First-principles data

We ran GAM on neutral interstitial Li in Al2As2In3N3 in Cm (30-atom supercell) and found that its D(E) averaged from about 0.4 eV below to about 0.4 eV above EF is 0.113 states/eV per atom.
We ran DFT (r2SCAN) on a substitutional I impurity at the Te site in SSnTe in I41md (on 1 of 8 sublattice sites) and found that its D(E) averaged from about 0.4 eV below to about 0.4 eV above EF is 0.271 states/eV per atom.
When a substitutional As impurity at the S site (site 4 of 5) in ordered ZrSnS2.5Se1.5 in P3m1 (on 1 of 20 sublattice sites) is calculated with r2SCAN+D3(BJ), the total spin magnetic moment of the cell is 1 μ_B and the highest spin magnetic moment among all atomic sites is 0.385 μ_B.
We ran DFT-PBEsol on a substitutional Au impurity at the Co site (site 2 of 4) in Co8HfMg3 in P3m1 (on 1 of 24 sublattice sites) and found that its a-axis lattice constant is 4.766 angstrom, its lattice constant c is 7.902 angstrom, its average nearest-neighbor distance at the 6-coordinate dopant site is 2.510 angstrom and its change in average atomic volume is 2.010 %.
We ran hybrid DFT (HSE06) on a neutral Nb-on-Bi antisite in BiNbO4 in I41/a (24-atom supercell) and found that its computed widest DOS gap near the Fermi level EF is 1.906 eV, its computed energy separation between the highest filled and lowest empty states is 1.336 eV, its total spin magnetic moment of the cell is 2 μ_B and its highest spin magnetic moment among all atomic sites is 1.496 μ_B. Experimentally, undoped BiNbO4 (phase not stated) has a band gap of 3.5 eV.
We ran DFT (r2SCAN) on monoclinic Cu2GeS3 in Cc and found that its average distance between S and its 4 nearest neighbours is 2.282 angstrom.
We ran GAM on Sc3SiC in Pm-3m and found that its D(E) averaged from about 0.4 eV below to about 0.4 eV above EF is 0.419 states/eV per atom.
When a (11-20) slab of GaNTi6 (thickness ≈ 12 Å, indices referred to the ordered cell, Zr substituted for the outermost Ti) is calculated with DFT (r2SCAN), the D(E) averaged from about 0.2 eV below to about 0.2 eV above EF is 1.072 states/eV per atom.
We ran MACE-MPA-0 (machine-learned potential) on a neutral Pt vacancy (site 2 of 3) in Ge2PdPt5Si in Cm (pure-element reservoirs, 27-atom supercell) and found that its energy of formation is 0.62 eV.
When GaSb in R-3m is calculated with HSE12s, the computed minimum direct band gap is 0.799 eV. Measurements on GaSb (zincblende, F-43m) find a band gap of 0.81 eV (4 K).
When a neutral Au vacancy in AuHS in Aem2 (48-atom cell, from the pure elements) is calculated with rVV10 (remark: doubtful), the energy of formation is 0.92 eV.
We ran hybrid DFT (HSE06) on AlBiV2O8 in P-1 and found that its computed energy band gap is 3.13 eV.